{"compound": "Ca6SbP5", "space_group": "P31m", "method": "GAM", "cell volume per atom [Å^3/atom]": 26}
{"compound": "Pd4Cu3Pb", "space_group": "I4/mmm", "method": "PBEsol", "DOS within ~0.2 eV of E_F [states/eV per atom]": 0.326}
{"compound": "D023 MnPd3", "space_group": "I4/mmm", "method": "PBEsol", "remark": "not the ground state", "net magnetic moment μ [μB per atom]": 1.1}
{"compound": "HgAl2Po4", "space_group": "I-4", "system": "+2% biaxial strain in the (001) plane", "method": "PBEsol", "strain energy per atom [meV/atom]": 2.392, "average of the two in-plane principal stresses (tension taken as positive) [GPa]": 0.556}
{"compound": "MgCdZn2Te4", "space_group": "P3m1", "method": "HSE12", "calculated band gap [eV]": 2.3}
{"compound": "LaFeNb2O7Br", "space_group": "P4/mmm", "method": "PET-OMat-S (machine-learned potential)", "remark": "without LO-TO splitting", "maximum zone-center phonon frequency (no LO-TO splitting) [1/cm]": 983}
{"compound": "SrAg2Si2", "space_group": "I4/mmm", "system": "-1% biaxial strain in the (001) plane", "method": "PBEsol", "cell volume per atom [Å^3/atom]": 19, "measured": "unstrained SrAg2Si2 (I4/mmm): volume 20.11 Å³/atom (diffraction)"}
{"compound": "MoNi7", "space_group": "P-6m2", "system": "+1% biaxial strain in the (0001) plane", "method": "r2SCAN", "DOS within ~0.2 eV of E_F [states/eV per atom]": 1.109, "strain energy per atom [meV/atom]": 3.033, "average of the two in-plane principal stresses (tension taken as positive) [GPa]": 4.245}
{"compound": "Cs2TiF2Cl4", "space_group": "C2/m", "method": "PBEsol", "strong optical absorption onset E_onset at 10 μm⁻¹ [eV]": 2.616, "spectral reflectance at 589 nm [%]": 11.68, "n at 589 nm": 2.038, "imaginary part of the refractive index at 589 nm": 0.001, "n at 193 nm": 1.685, "imaginary part of the refractive index at 193 nm": 0.149}
{"compound": "Cs2MgMnAg2S4", "space_group": "C222", "method": "HSE06", "mass density [g cm⁻³]": 4.081, "nearest-neighbor distance averaged over all atoms [angstrom]": 2.633, "lattice parameter a [angstrom]": 6.246, "unit cell dimension b [angstrom]": 14.37, "unit-cell parameter c [angstrom]": 6.248, "mean Mn-site bond distance (CN = 4) [angstrom]": 2.466}
{"compound": "CsKLaBiSe4", "space_group": "P2/m", "method": "HSE06", "calculated band gap [eV]": 2.4}
{"compound": "gupeiite (triiron silicide)", "system": "-1.5% uniaxial strain along [111]", "method": "r2SCAN", "remark": "doubtful", "strain energy per atom [meV/atom]": 2.298, "uniaxial stress (tension positive) [GPa]": -4.772}
{"compound": "ThCuPO", "space_group": "P4/nmm", "method": "MACE-MPA-0 (machine-learned potential)", "cell volume per atom [Å^3/atom]": 16}
{"compound": "V3Co4Ge2Si2", "space_group": "Immm", "method": "r2SCAN", "cell volume per atom [Å^3/atom]": 12}
{"compound": "MgAg2MoSe4", "space_group": "I-4", "method": "PBEsol+DMFT", "remark": "not the ground state", "calculated band gap [eV]": 0.4}
{"compound": "niobium monosulfide (NbS)", "space_group": "P-6m2", "system": "+1% biaxial strain in the (10-10) plane", "method": "LDA", "DOS within ~0.2 eV of E_F [states/eV per atom]": 0.641, "Fermi velocity averaged over the Fermi surface [10⁵ m/s]": 5.571}